Computed values

According to DFT-r2SCAN, Mg2AlGaAs2O2 in Pc has an atomic volume of 16.7 Å^3/atom.

At the DFT-PBEsol level, Ba3NiO4 in R-3c (-1.2% strain applied along the [11-20] axis) shows an atomic volume of 17.8 Å^3/atom.

At the DFT-PBEsol level, Li2TaNbO6 in Amm2 (under biaxial strain of +1% in the (001) plane) shows an atomic volume of 14.0 Å^3/atom.

At the HISS level, SrPtSn3 in Fmm2 shows an atomic volume of 25.8 Å^3/atom.

According to r2SCAN+D3(BJ), 4H-GaSe (+1% strain applied along the [11-20] axis) has an atomic volume of 24.7 Å^3/atom. In the lab, unstrained GaSe (P63mc) shows a volume of 24.41 Å³/atom (diffraction).

At the DFT-r2SCAN level, ZnSe in P42/mnm shows an atomic volume of 23.9 Å^3/atom. Experimentally, ZnSe (F-43m) has a volume of 22.76 Å³/atom (diffraction).

At the EAM (force field) level, CoCu in P63/mmc shows an atomic volume of 11.5 Å^3/atom.

At the HSEsol level, Mo3W3Pt2 in C2 shows an atomic volume of 15.2 Å^3/atom.

According to Stillinger-Weber (force field), Hg5SeTe4 in R3m has an atomic volume of 32.5 Å^3/atom.

According to SevenNet-0 (machine-learned potential), ScAuAg2 in P4mm has an atomic volume of 19.0 Å^3/atom.

At the MACE-MPA-0 (machine-learned potential) level, GaAlNP in R3m shows an atomic volume of 15.9 Å^3/atom.

According to DFT (LDA), CaCo2Si2 in I4/mmm has an atomic volume of 14.2 Å^3/atom.